Simulation summary

Task: estimate the r²SCAN result for beta-quartz GeO2 (P6222).
Answer: mean atomic volume 16.3 Å3/atom
Experiment gives GeO2 (P42/mnm) a volume of 9.22 Å³/atom (diffraction).

Task: estimate the LDA result for GaSe (P63/mmc).
Answer: mean density of states in a window of roughly ±0.2 eV centred on EF 0.299 states/eV per atom